Calculated properties

BaPbUCoO6 (space group P4/nmm, tetragonal)
functional: PBEsol+SOC
largest atomic spin magnetic moment: 2.376 μB
maximum absolute local orbital moment: 0.163 μB
E − E(F-43m ordering): 40.88 meV/atom

AgNiRhCl6 (space group P-31m, trigonal), fixed KNiRhCl6 cell
functional: M05-2X
largest atomic spin magnetic moment: 1.735 μB

MnH2 (space group Fm-3m, cubic)
functional: DFT-HSE06
largest atomic spin magnetic moment: 3.309 μB

CoIn2TiO6 (space group R3, rhombohedral)
functional: DFT-r2SCAN
largest atomic spin magnetic moment: 2.664 μB

Ag2MoBr6 (space group R-3, rhombohedral)
functional: DFT-HSE06
largest atomic spin magnetic moment: 1.853 μB

NiMoO4 (space group Cmcm), spins up-up-down-down
functional: DFT-HSE06
largest atomic spin magnetic moment: 1.709 μB
ΔE with respect to the FM-start solution: -4.618 meV per Ni atom
lab value: NiMoO4 (C2/m): ordered moment = 1.45 μB (for Ni, 1.5 K, neutron powder diffraction)

Rh2O3(II)-type Fe2O3, -2.25% biaxial strain parallel to (100)
functional: DFT-r2SCAN
largest atomic spin magnetic moment: 4.176 μB
average in-plane normal stress (+ tensile, − compressive): -6.751 GPa
lab value: unstrained Fe2O3 (α, R-3c): ordered moment = 4.9 μB (for Fe, 4.2 K)

Sr2UCoO6 (space group Fm-3m, cubic)
functional: LDA (VWN)
largest atomic spin magnetic moment: 1.587 μB

Hf2TiTaO8 (space group C2/m)
functional: vdW-DF2
largest atomic spin magnetic moment: 0.838 μB

Cr2Al (space group P-3m1, trigonal), parallel magnetic moments
functional: DFT (LDA)
largest atomic spin magnetic moment: 0.000 μB
lab value: Cr2Al (tetragonal MoSi2 type, I4/mmm): ordered moment = 1.06 μB (for Cr, 298 K, powder neutron diffraction)

RuPt6Ni (space group P4/mmm), on the lattice of RuIr6Ni
functional: AM05
remark: doubtful
largest atomic spin magnetic moment: 0.330 μB

La2VNiO6 (space group R-3, rhombohedral), +1% biaxial strain in (0001), no Poisson relaxation
functional: DFT-HSE06
remark: not the ground state
largest atomic spin magnetic moment: 1.700 μB

GdNi3In6 (space group Pmmn, orthorhombic)
functional: PBE+U
largest atomic spin magnetic moment: 6.940 μB

Sr2Cu2Cr2TeS5 (space group Pm), on the lattice of Ba2Cu2Cr2TeS5
functional: HSEsol
largest atomic spin magnetic moment: 3.127 μB

LaNiO6Cl (space group P312)
functional: r2SCAN+rVV10
remark: not the ground state
largest atomic spin magnetic moment: 1.633 μB

Ti3VSe3Te5 (space group P3m1, trigonal)
functional: DFT-HSE06
largest atomic spin magnetic moment: 1.446 μB

Sr2La2NiW2O12 (space group R-3m, rhombohedral), pressurized to 10 GPa
functional: DFT-PBEsol
largest atomic spin magnetic moment: 1.498 μB
lab value: Sr2La2NiW2O12 (R-3) at ambient pressure: ordered moment = 1.84 μB (for Ni, 1.7 K, neutron powder diffraction)

trirutile Ta2VO6, +2% biaxial strain parallel to (001)
functional: r2SCANh
remark: not the ground state
largest atomic spin magnetic moment: 2.515 μB
50th-percentile optical transition energy: 6.444 eV

FeTaNbO6 (space group Cm, monoclinic), up-up-down spin configuration
functional: DFT (LDA)
largest atomic spin magnetic moment: 3.490 μB
ΔE vs. the FM-start solution: 29.46 meV per Fe atom

CrFCl2 (space group Immm), +2% biaxial strain in the (001) plane
functional: vdW-DF-C09
largest atomic spin magnetic moment: 2.880 μB
E_strained − E_unstrained: 7.927 meV/atom
average in-plane normal stress (+ tensile, − compressive): 3.461 GPa

C6H23N3NiO7S (space group P-1, triclinic)
functional: DFT-HSE06
largest atomic spin magnetic moment: 1.732 μB

CrBrI2 (space group Amm2, orthorhombic)
functional: rev-vdW-DF2+U
remark: not the ground state
largest atomic spin magnetic moment: 3.263 μB

GdAgSe2 (space group I41md, tetragonal), pressurized to 6 GPa
functional: MS0
largest atomic spin magnetic moment: 6.828 μB

CuCrO2 (space group P63/mmc), spins parallel
functional: WC
largest atomic spin magnetic moment: 2.666 μB
lab value: CuCrO2 (R-3m): ordered moment = 2.8 μB (for Cr, give or take 0.2, the largest moment of an elliptical helix, at 5 K, by neutron diffraction, on a single crystal)